Simulation summary

crystal & space group & system & measured & method & remark & calculated band gap [eV] \\
\hline
GdO(NO$_{2}$) & Aem2, no. 39 & - & - & HSE06 & - & 4.04 \\
UGe$_{3}$ & Pm$\bar{3}$m, no. 221 & nonmagnetic calculation & UGe3 (Pm-3m): band gap = 0 eV (a metal, no gap) & r2SCAN & - & 0.00 \\
Mg3(BO3)F3 & P63/m & - & - & HSE06 & - & 7.66 \\
Ca$_{23}$ZnSn$_{4}$O$_{32}$ & Cmmm, no. 65 & - & - & r2SCANh & - & 4.66 \\
LiBiO2 & P4/nmm & - & - & DD-r2SCANH with spin-orbit coupling & - & 1.37 \\
Ba$_{5}$SiO$_{4}$Br$_{6}$ (barium bromosilicate) & C2/c, no. 15 & - & - & HSE06 & - & 5.79 \\
In2O(PO4) & P-1 & - & - & HSE06 & - & 3.45 \\
Mg2MnWO6 & R3, No. 146 & - & - & PBE0 & - & 4.14 \\
YPS & Pnma, no. 62 & - & - & r2SCAN+rVV10 & - & 0.47 \\
Dy$_{2}$Mo$_{3}$O$_{12}$ & P$\bar{4}$2$_{1}$m, no. 113 & - & - & HSE06 & 4f levels left out & 5.15 \\
SrPrCuSe$_{3}$ & Pnma, no. 62 & - & - & HSE06 & 4f levels left out & 1.82 \\
AlOI (aluminium oxyiodide) & Pca2$_{1}$, no. 29 & - & - & HSE06 & - & 2.80 \\
Ba$_{3}$SeO$_{6}$ & R$\bar{3}$, no. 148 & - & - & HSE06 & - & 4.75 \\
LiAlSe2 (lithium aluminum selenide) & I-42d, #122 & - & LiAlSe2 (Pna21): band gap = 3.6 eV (powder, optical band gap) & G0W0 with spin-orbit coupling & - & 4.78 \\
RbTaSBr$_{4}$ & C2, no. 5 & - & - & HSE06+D3 & - & 2.87 \\
3R-indium(II) selenide & - & - & band gap = 1.29 eV (γ) & HSE06 & - & 1.15 \\
calcite-type GaBO3 & R-3c & - & - & HSE06 & - & 6.24 \\
In7Ga(AsF6)8 & R-3 & - & - & HSE06 & - & 4.67 \\
spinel manganese(II) chromite & - & - & band gap = 2.5 eV (single crystal, 10 K, optical conductivity onset from reflectivity) & HSE06 & - & 3.93 \\
Lu$_{17}$Al$_{6}$VO$_{36}$ & P1, no. 1 & - & - & HSE06 & - & 3.68 \\
Ba$_{2}$CrO$_{5}$ & C2/m, no. 12 & - & - & HSE06 & - & 2.35 \\
Sr$_{2}$B$_{2}$O$_{5}$ (distrontium diborate) & P2$_{1}$/c, no. 14 & - & - & HSE06 & - & 6.09 \\
anglesite (PbSO4) & Pnma & - & - & HSE06 & - & 5.66 \\
Sr23CoNb4O32 & Cm & - & - & HSE06 & - & 1.19 \\
AgMgGaSe$_{3}$ & Cm, no. 8 & start: r²SCAN & - & GW (G0W0@r2SCAN) & - & 1.59 \\
LuMg2Cr3S8 & R-3m & - & - & HSE06 & - & 2.56 \\
double perovskite Ca$_{2}$CrTaO$_{6}$ & - & - & - & HSE06 & - & 4.17 \\
NiCu$_{8}$ & I4/mmm, no. 139 & - & - & r2SCAN & - & 0.00 \\
Y11Rh4In9 & Cmmm & - & - & r2SCAN & - & 0.00 \\
PbSn$_{15}$S$_{32}$ & R$\bar{3}$m, no. 166 & - & - & r2SCANh & - & 1.63 \\
HfTi$_{3}$O$_{8}$ & P2/c, no. 13 & - & - & HSE06 & - & 4.48 \\
Cd2FeI6 & P-31m & - & - & r2SCAN+rVV10 & - & 0.94 \\